| Formula | Space group | System | Functional | Remark | Result | measured |
|---|---|---|---|---|---|---|
| antiperovskite Sr3PbO | Pm-3m | - | PBE+D3 | doubtful | atomic volume 27.6 A^3/atom | volume 27.32 Å³/atom (diffraction) |
| CoNiO4 | - | two-dimensional structure, uniaxial strain ε_xx = -1%, x ∥ shortest lattice vector | DFT-PBEsol | - | in-plane transverse strain 0.268 % | - |
| bronze-phase titania | - | (001) plane strained biaxially by +1.6% | Buckingham (force field) | - | atomic volume 12.2 A^3/atom | unstrained TiO2 (P42/mnm): volume 10.41 Å³/atom (diffraction) |
| ordered W0.5Mo0.5Se2 | P-6m2 | (0001) plane strained biaxially by +3% | PET-MAD-S 1.6+D3(BJ) (machine-learned potential) | - | atomic volume 21.8 A^3/atom | - |
| CoPtGeSi | P4mm | - | DFT-PBEsol | - | mass per unit volume 10.93 g/cm^3; average nearest-neighbour interatomic distance 2.371 Å; lattice constant a 3.289 Å; cell parameter along the c axis 4.981 Å; mean bond length between the Pt site and its 12 nearest neighbours 2.760 Å | - |
| GeSc2Se2Te2 | Imm2 | (001) plane strained biaxially by -3% | PET-MAD-S 1.6+D3(BJ) (machine-learned potential) | - | strain energy 23.11 meV per atom; average in-plane normal stress (+ tensile, − compressive) -4.986 GPa | - |
| CdZn4S4Se | R3m | +0.75% biaxial strain in the (0001) plane | PET-MAD-S 1.6 (machine-learned potential) | - | strain energy 0.984 meV per atom; average in-plane normal stress (+ tensile, − compressive) 0.960 GPa | - |
| FeSi-type chromium monosilicide | - | (001) plane strained biaxially by +1% | DFT-PBEsol | - | atomic volume 12.0 A^3/atom | unstrained CrSi (P213): volume 12.33 Å³/atom (diffraction) |